* MoO₆W (Amm2), +1.6% biaxial strain in the (001) plane, other dimensions held: HSE06@PBE calculated energy band gap 2.90 eV
* Al5InTe3Se3, sheet, +4% biaxial strain in its plane: DFT-LDA calculated energy band gap 1.27 eV
* cubic PZr, at 2.5 GPa: LAK calculated energy band gap 0.00 eV
* AlTaO4 (P-4m2): WC calculated energy band gap 2.90 eV
* HfSiC2 (P3m1): r²SCAN calculated energy band gap 1.11 eV
* CGa₂S (R3m), +2% uniaxial strain along [0001]: PBE+D3(BJ)+SOC calculated energy band gap 0.95 eV
* GeSiSn₂ (R3m), +3.6% biaxial strain in the (0001) plane: GGA-PBE calculated energy band gap 0.00 eV
* IrCuAl (C2/m), at 2 GPa: GGA-PBE calculated energy band gap 0.00 eV
* tetragonal PbTiO3 (P4mm), -2% biaxial strain in the (001) plane: GW (G0W0 from PBE) calculated energy band gap 3.58 eV
* Cs2Pb2Cl3Br3 (P4mm), at 1 GPa: GGA-PBEsol calculated energy band gap 1.85 eV; vs measured: CsPbBr1.5Cl1.5 (alloy, Pnma) at ambient pressure: band gap = 2.72 eV
* Ni₃Sn₂Zn₃ (Pmm2): DFT-LDA calculated energy band gap 0.00 eV
* Ba₂O₆SnZr (P4/mmm), -2.4% biaxial strain in the (110) plane: HSE06@PBE calculated energy band gap 5.56 eV; vs measured: unstrained BaZr0.5Sn0.5O3 (alloy, Pm-3m): band gap = 4.2 eV (UV-vis diffuse reflectance at room temperature)